Simulation summary

rev-vdW-DF2 gives SnO (Pmn21) a formation energy of -1.37 eV per atom. When SnO (P4/nmm) is measured, the formation enthalpy is -68.4 kcal/mol (single crystal, 298 K).

PBE+D3(BJ) predicts that a Cd atom occupying an In lattice site (site 1 of 6) in In6PAs3Sb2 (P3m1) (on 1 of 18 sublattice sites) (remark: doubtful) has a net spin moment of the cell of 0.000 μB and a largest spin moment on one atom of 0.000 μB.

optB88-vdW predicts that the (100) surface of In4GaP5 (Imm2) (4.1 Å film) has an ionization potential of 5.39 eV.

DFT-LDA predicts that the GaAl2P3(100) surface (I-4m2) (7.7 Å thick layer) (remark: doubtful: it includes the strain energy of another functional's geometry) has a surface energy of 1.08 J/m².

PW91 gives ZrSiO4 (F-43m) (remark: doubtful: it includes the strain energy of another functional's geometry) a formation energy of -3.12 eV per atom. Measurements on ZrSiO4 (phase not stated) find a formation enthalpy of -2022.1 kJ/mol (298 K).

DFT (PBEsol) predicts that a Hg atom occupying an Al lattice site in 211 MAX phase V2AlC (on 1 of 8 sublattice sites) (remark: doubtful) has a substitution energy of 0.92 eV.

rSCAN gives the hexagonal close-packed Mg(0001) surface (15.4 Å thick layer) (remark: doubtful: it includes the strain energy of another functional's geometry) a surface energy of 0.54 J/m². When Mg (P63/mmc) is measured, the mean surface energy is 0.79 J/m².

DFT (PBE) gives the (001) facet of stishovite (SiO2) (8.1 Å thick layer) an ionization potential of 6.82 eV. In the lab, SiO2 (amorphous) shows an ionisation energy of 9.4 eV.

PBE+D3(BJ) predicts that the Li3AlGa2O6(100) surface (C2/m) (4.2 Å thick layer) has a work function of 4.92 eV.

DFT-LDA predicts that a neutral P vacancy (site 3 of 4) in B2Al3P4As (R3m) (40-atom cell) (remark: doubtful: the moment doesn't fit the electron count, so bands are partly filled on this k-mesh) has a net spin moment of the cell of 0.778 μB and a largest spin moment on one atom of 0.388 μB.

DFT (PBEsol) predicts that neutral N at an interstitial site in NiAl7 (C2/m) (32-atom supercell) has a largest shift of a host atom of 0.089 Å.

HSE06@PBE gives the t-LaNbO4(001) surface (8.6 Å thick layer) a calculated band gap of 5.98 eV. In experiments on bulk LaNbO4 (monoclinic fergusonite, C2/c), the band gap is 4.35 eV (powder, UV-vis diffuse reflectance).

r²SCAN+rVV10 predicts that Si3Ge3N8 (C2) (remark: doubtful) has a hole mass (harmonic mean over directions) of 1.380 m_e.

MACE-MPA-0 (machine-learned potential) gives a neutral Cu vacancy (10-fold site) in KCu3S2 (C2/m) (36-atom host supercell, chemical potentials taken from the elemental phases) a formation energy of 0.09 eV.

PBE+D3(BJ) gives a neutral Te vacancy (site 1 of 3) in W4S5Te3 (Pm) (24-atom supercell) a calculated gap between filled and empty levels of 0.155 eV.

DFT (PBE) predicts that an O atom occupying a N lattice site (site 2 of 2) in delta-MoN (P6_3mc) (12.5% O-doped) has a density of states within about 0.4 eV of the Fermi level of 0.387 states/eV per atom.

DFT (PBEsol) gives neutral Li at an interstitial site in rock-salt CaSe (Fm-3m) (Se-rich limit, 32-atom supercell) a formation energy of 0.91 eV.

DFT (PBEsol) gives Fe2Ni2Tl2TeS3 (C2) (remark: not the ground state) a density of states within about 0.4 eV of the Fermi level of 0.710 states/eV per atom, a spin polarisation near the Fermi level of 14.58 %, a largest spin moment on one atom of 1.658 μB and an energy of mixing from FeNiTlS2 and FeNiTlTe2 in the I-4m2 structure of 3.413 meV/atom.

PBE+D3(BJ) gives InGa3Se4 (P2_1/m) a calculated widest gap near the Fermi level of 0.627 eV and a calculated gap between filled and empty levels of 0.627 eV.

r2SCAN meta-GGA predicts that the TiWRu2(110) surface (P4/mmm) (6.3 Å thick layer) has a work function of 4.59 eV.

DFT (PBE) gives the delta-TiN(110) surface (10.5 Å thick layer) a density of states within about 0.2 eV of the Fermi level of 0.476 states/eV per atom.

DFT (PBEsol) gives the B2 CoFe(110) surface (7.9 Å thick layer) a net magnetic moment of 2.23 μB per atom.

PET-OMAD-S (machine-learned potential) gives MgAg2La (Fm-3m) a volume of 23.3 Å³ per atom.

DFT (PBE) predicts that the LaMn2Si2(101) surface (I4/mmm) (11.3 Å thick layer) has a surface energy of 1.66 J/m².

DFT (PBEsol) predicts that the (100) surface of HfTiO4 (Pmn21) (7.8 Å film) has a calculated band gap of 3.97 eV. As measured, HfTiO4 (orthorhombic, Pbcn) has an optical gap of 3.42 eV (film, annealed, indirect allowed transition, XPS Hf:Ti 0.38:0.62, optical absorption).

PBEsol+D3(BJ) predicts that the InBPAs(11-20) surface (P3m1) (3.7 Å thick layer) (remark: doubtful: it includes the strain energy of another functional's geometry) has a surface energy of 0.61 J/m².

DFT (PBE) predicts that the bcc Li(110) surface (7.3 Å thick layer) has a work function of 3.32 eV. In experiments on Li (bcc, Im-3m), the work function is 2.9 eV (polycrystal, field emission).

r2SCAN meta-GGA gives the FeCoB(110) surface (Fmmm) (5.3 Å thick layer) a density of states within about 0.2 eV of the Fermi level of 0.562 states/eV per atom, a spin polarisation near the Fermi level of -42.37 % and a largest spin moment on one atom of 2.848 μB.

vdW-DF-C09 gives the RuCo4(001) surface (C2/m) (10.5 Å thick layer) a net magnetic moment of 1.09 μB per atom.

DFT (PBE) gives the BaPtGe(001) surface (P2_13) (6.8 Å thick layer) a surface energy of 0.81 J/m².

SCAN gives the CdHgSSe(11-20) surface (R3m) (8.5 Å thick layer) a calculated smallest direct gap of 1.291 eV.

r²SCAN+D3(BJ) gives a Se atom occupying a S lattice site (site 1 of 5) in Mo4S5Te3 (P3m1) (on 1 of 20 sublattice sites) a lattice constant a of 3.300 Å, a lattice constant c of 26.15 Å, a mean distance from the doped site to its 3 nearest neighbours of 2.547 Å and a change in volume per atom of 0.458 %.